Computed values

[DFT-PBEsol] Ce3Ni2B2N3 (I4/mmm, No. 139), under biaxial strain of -1% in the (001) plane: average volume per atom = 12.3 Å3/atom; vs measured: unstrained Ce3Ni2B2N3 (I4/mmm): volume 13.01 Å³/atom (diffraction)
[PET-MAD-S 1.6 (machine-learned potential)] Y4Ag3Zn (P4/mmm, No. 123), under biaxial strain of -2% in the (001) plane: average volume per atom = 23.2 Å3/atom
[non-SCC DFTB (tight binding)] pyrite-type SiO2 (Pa-3): average volume per atom = 7.0 Å3/atom; vs measured: SiO2 (P3221): volume 13.03 Å³/atom (diffraction)
[SG4] PdLi8 (I4/mmm, No. 139): average volume per atom = 17.3 Å3/atom
[r2SCAN+SOC] AuPAs (P213): average volume per atom = 18.9 Å3/atom
[DFT-r2SCAN] Hf4NiGaN2 (P-6m2): average volume per atom = 14.7 Å3/atom
[PET-OMAD-S (machine-learned potential)] SnIn2GeP4 (Fmm2, No. 42), under biaxial strain of -1.5% in the (001) plane: average volume per atom = 23.6 Å3/atom
[rVV10] Nb2MoReSe8 (P3m1, No. 156): average volume per atom = 22.2 Å3/atom